{"compound": "B27 titanium monosilicide", "system": "-0.5% (001) biaxial strain", "method": "BEEF-vdW", "density of states within about 0.2 eV of the Fermi energy [states/eV per atom]": 0.314, "strain energy E_s [meV per atom]": 0.906, "direction-averaged in-plane stress σ_ip (positive for tension) [GPa]": -1.648}
{"compound": "ZrMn2B4", "space_group": "Imm2", "method": "PBEsol", "remark": "doubtful: it relaxed to a cell whose proportions differ from the given one's by over 8%", "density of states within about 0.4 eV of the Fermi energy [states/eV per atom]": 0.539, "spin polarization near E_F [%]": 17.79, "shear modulus (VRH average) [GPa]": 106.4, "E_Hill [GPa]": 275.3, "highest phonon frequency at q = 0 for the cell used in the calculation [cm-1]": 1047, "max. atomic spin moment m_s [μ_B]": 1.392}
{"compound": "rhombohedral NaIrSe2", "space_group": "No. 166", "method": "r2SCAN", "E_f [eV per atom]": -0.7}
{"compound": "rhombohedral GeBi2Te4", "space_group": "No. 166", "method": "HSE06", "theoretical energy band gap [eV]": 1.0, "lab value": "band gap 0.2 eV (0 K)"}
{"compound": "rhombohedral Ta5Mo2", "space_group": "No. 166", "method": "r2SCAN", "bulk resistivity at room temperature [μΩ·cm]": 16}
{"compound": "rhombohedral vanadium disulfide (VS2)", "space_group": "No. 160", "system": "-3.6% [1-100] uniaxial strain", "method": "r2SCAN+D3(BJ)", "net spin moment [Bohr magnetons per atom]": 0.3}
{"compound": "Cs2Rb2Li2BiSb", "space_group": "Pm", "method": "PBEsol", "m_e* [mₑ]": 0.15}
{"compound": "cubic Ti6GaSb", "space_group": "No. 200", "method": "r2SCAN", "theoretical energy band gap [eV]": 0.0}
{"compound": "hexagonal K2NaBi", "space_group": "No. 194", "system": "-3% (0001) biaxial strain", "method": "PBEsol", "lowest zone-center optical phonon frequency (negative if imaginary) [cm-1]": 32.65}
{"compound": "orthorhombic GaAl3N4", "space_group": "No. 38", "method": "PBEsol on HSE06 bands with spin–orbit coupling", "300 K electron mobility averaged over x, y and z [cm2/V·s]": 599.3, "electron mobility parallel to the applied stress at 300 K [cm2/V·s]": 546.5, "mean electron mobility transverse to the applied stress at 300 K [cm2/V·s]": 625.8, "hole mobility μ_h at 300 K (averaged over directions) [cm2/V·s]": 62.58, "hole mobility along the stress direction at 300 K [cm2/V·s]": 135.5, "μ_p (⊥ stress, avg., 300 K) [cm2/V·s]": 26.12, "lab value": "Al0.75Ga0.25N (alloy, P63mc): electron mobility 26 cm²/(V s) (film, doped, 5.6e+18 carriers per cm³, 295 K, Hall mobility, Hall effect)"}
{"compound": "tetragonal CoNiSn4", "space_group": "No. 123", "method": "HSE06", "E_f [eV per atom]": -0.1}
{"compound": "trigonal MgCd2SSe2", "space_group": "No. 156", "method": "PET-OMat-S (machine-learned potential)", "incompressibility [GPa]": 63}
{"compound": "rhombohedral Ga2Al3P2N3", "space_group": "No. 160", "method": "r2SCAN", "E_f [eV per atom]": -0.6}
{"compound": "monoclinic CaLa2Ni2", "space_group": "No. 10", "method": "r2SCAN", "unit-cell parameter a [Å]": 4.180, "unit cell dimension b [Å]": 3.842, "c-axis length [Å]": 8.570, "density [g/cm³]": 5.413, "mean distance to the closest neighbouring atom [Å]": 2.899, "mean separation ⟨d⟩ between nickel and its 9 closest neighbors [Å]": 2.928}
{"compound": "orthorhombic Cu2CdGeS2Se2", "space_group": "No. 42", "system": "-3.6% (001) biaxial strain", "method": "SCAN+rVV10", "cell volume per atom [A^3/atom]": 20}
{"compound": "AlIn3P3Sb", "space_group": "Pm", "system": "-2.4% uniaxial strain along [100]", "method": "PBEsol", "theoretical energy band gap [eV]": 0.3}
{"compound": "orthorhombic Y3Au3Ag3AlGa2", "space_group": "No. 44", "method": "HSE06", "cell volume per atom [A^3/atom]": 20}
{"compound": "CuGaS2", "space_group": "P-4m2", "system": "on the lattice of CuGaSe2", "method": "PBEsol", "theoretical energy band gap [eV]": 0.0, "lab value": "unstrained CuGaS2 (I-42d): band gap 2.33 eV"}
{"compound": "hexagonal copper(I) phosphide (Cu3P)", "space_group": "No. 182", "method": "SG4", "cell volume per atom [A^3/atom]": 14, "lab value": "Cu3P (P63cm): volume 12.61 Å³/atom (diffraction)"}
{"compound": "magnesium aluminate spinel", "space_group": "No. 227", "system": "uniaxial ε_[110] = +2%, ε_⊥ = 0", "method": "r2SCAN", "mean distance to the closest neighbouring atom [Å]": 1.926, "distance from oxygen to the closest atom in its first coordination shell [Å]": 1.920, "d_max from O to its first coordination shell [Å]": 1.964}
{"compound": "tetragonal magnesium selenide (MgSe)", "space_group": "No. 136", "system": "+1.6% biaxial (100) strain at constant perpendicular cell length", "method": "GAM", "remark": "without LO-TO splitting", "highest Γ-point phonon frequency [cm-1]": 304}
{"compound": "hexagonal TiIrGe", "space_group": "No. 187", "system": "-1.5% [0001] uniaxial strain", "method": "optB88-vdW", "density of states within about 0.2 eV of the Fermi energy [states/eV per atom]": 0.655, "average Fermi velocity [10⁵ m/s]": 4.350, "strain energy E_s [meV per atom]": 3.006, "applied uniaxial stress (σ > 0 for tension) [GPa]": -4.855}
{"compound": "L12 VCo3", "method": "LDA", "E_f [eV per atom]": -0.3}
{"compound": "HfSi5C6", "space_group": "R3", "system": "+3% biaxial strain in the (0001) plane", "method": "evGW@r2SCAN", "theoretical minimum direct band gap [eV]": 3.227}
{"compound": "MgPb3S2Se2", "space_group": "R3m", "method": "r2SCAN+SOC", "remark": "doubtful: the gap is so narrow that the bands may be inverted", "harmonic average of the effective mass of holes over crystal directions [mₑ]": 0.133}
{"compound": "tetragonal TiNbSn2As2", "space_group": "No. 99", "method": "BEEF-vdW", "cell volume per atom [A^3/atom]": 20}
{"compound": "rhombohedral Cs2K2ZnP2", "space_group": "No. 166", "system": "+0.75% (11-20) biaxial strain", "method": "WC", "strain energy E_s [meV per atom]": 0.468, "direction-averaged in-plane stress σ_ip (positive for tension) [GPa]": 0.259}
{"compound": "m-hafnium oxide", "system": "-1% (010) biaxial strain", "method": "PBEsol", "strain energy E_s [meV per atom]": 2.098, "direction-averaged in-plane stress σ_ip (positive for tension) [GPa]": -2.704}
{"compound": "monoclinic CuBr3", "space_group": "No. 12", "method": "rVV10", "remark": "doubtful: the cells may differ in a second way, such as a distortion that only some of them made, so their differences needn't come from the stated change; without LO-TO splitting", "highest Γ-point phonon frequency [cm-1]": 218}
{"compound": "trigonal NaLiNb2O4", "space_group": "No. 164", "system": "1/1 superlattice", "method": "MGGAC", "remark": "doubtful", "m_e* [mₑ]": 1.51}
{"compound": "rhombohedral Sr2AsPS6", "space_group": "No. 146", "method": "r2SCAN+D3(BJ)", "harmonic average of the effective mass of holes over crystal directions [mₑ]": 1.245, "shear modulus (VRH average) [GPa]": 6.86, "E_Hill [GPa]": 18.79, "elastic modulus C11 [GPa]": 62.47, "elastic modulus C12 [GPa]": 34.00}
{"compound": "orthorhombic Ga2BP3", "space_group": "No. 36", "system": "+1.5% [010] uniaxial strain", "method": "LC-ωPBE", "theoretical energy band gap [eV]": 6.0}